First-principles data

* tetragonal Zr4CP4(100) surface (I4/mmm, No. 139), film 9.2 angstroms in thickness: HSE06+D3(BJ) theoretical direct band gap 0.209 eV
* hexagonal Na3Bi(0001) surface (P63/mmc, No. 194), film 4.8 angstroms in thickness: HSE06 hybrid DFT theoretical direct band gap 0.581 eV [experimental value: Na3Bi (6-layer polytype, P63/mmc): band gap 0.07 eV (film, 4 layers, 4.5 K, scanning tunnelling spectroscopy)]
* rhombohedral SnGeSeTe (R3m, No. 160): HSE06@PBE theoretical direct band gap 0.632 eV
* monoclinic HfSn2Se6 (C2/m, No. 12): DFT (PBE) (remark: doubtful: the gap is so narrow that the bands may be crossed or inverted) theoretical direct band gap 0.439 eV
* orthorhombic GaAlAs2 (Pmn21, No. 31): DFT-LDA theoretical direct band gap 1.027 eV
* zinc-blende ZnSe(110) surface, film 5.9 angstroms in thickness: HSE06 hybrid DFT theoretical direct band gap 3.142 eV [experimental value: bulk ZnSe (F-43m): band gap 2.82 eV]
* rhombohedral AgGaSbCl (R3m, No. 160): HSE06+D3(BJ) theoretical direct band gap 1.223 eV
* niningerite (MgS), (001) face, film 13.1 angstroms in thickness: r2SCAN+rVV10 theoretical direct band gap 3.769 eV
* B1 AgCl(001) surface, film 5.5 angstroms in thickness: PBE0@PBE theoretical direct band gap 4.599 eV [experimental value: bulk AgCl (Fm-3m): smallest direct gap 5.1 eV (roughly, at an unstated temperature, from the absorption edge)]
* monoclinic SrCaZn4P4(010) surface (C2/m, No. 12), film 6.0 angstroms in thickness: r2SCAN+D3(BJ)-ATM theoretical direct band gap 1.192 eV
* Pb2SnS2Te (P3m1), (11-20) surface, 4.3 Å film: DFT (PBEsol) theoretical direct band gap 1.426 eV
* clinoenstatite-type MgGeO3(001) surface, film 7.6 angstroms in thickness: DFT (PBE) theoretical direct band gap 1.894 eV [experimental value: bulk MgGeO3 (Pbca): optical gap 5.68 eV (polycrystal, 295 K, diffuse reflectance)]
* hexagonal InGaSe2 (P63mc, No. 186): HSEsol theoretical direct band gap 1.122 eV
* tetragonal InGa2PAs2(100) surface (I-4m2, No. 119), film 4.0 angstroms in thickness: HSE06@PBE theoretical direct band gap 1.873 eV
* monoclinic Pb3Sn2S5(010) surface (C2/m, No. 12), film 5.8 angstroms in thickness: PBE0@PBE theoretical direct band gap 2.987 eV
* CuPt-ordered Ga2PAs(11-20) surface, film 7.8 angstroms in thickness: HSE06@PBE theoretical direct band gap 2.338 eV [experimental value: GaP0.5As0.5 (alloy, F-43m): smallest direct gap 2.04 eV (polycrystal, 1e+17 carriers per cm³, 300 K, electroreflectance)]
* Mg4Se3Te (Cm), (010) surface, 6.4 Å film: DFT (PBEsol) theoretical direct band gap 2.449 eV
* Ge5Si (Imm2), (100) surface, 6.0 Å film, hydrogen-capped: HSE06 hybrid DFT theoretical direct band gap 2.220 eV
* wurtzite ZnO (P63mc, No. 186): DFT (PBE) theoretical direct band gap 0.718 eV [experimental value: band gap 3.35 eV (hexagonal)]
* tetragonal Al5PAs4(100) surface (I-4m2, No. 119), film 8.0 angstroms in thickness: HSE06 hybrid DFT theoretical direct band gap 2.327 eV
* trigonal SrMg2N2(11-20) surface (P-3m1, No. 164), film 7.3 angstroms in thickness: HSE06 hybrid DFT theoretical direct band gap 1.491 eV
* trigonal Al2PSb (P3m1, No. 156): DFT (PBEsol) theoretical direct band gap 0.287 eV
* orthorhombic Zn2SiO4(010) surface (Pbam, No. 55), film 14.0 angstroms in thickness: DFT (PBEsol) theoretical direct band gap 2.006 eV [experimental value: bulk Zn2SiO4 (willemite, R-3): band gap 5.4 eV]
* monoclinic Mg5ZnO6 (C2/m, No. 12): PBE0@PBE theoretical direct band gap 6.484 eV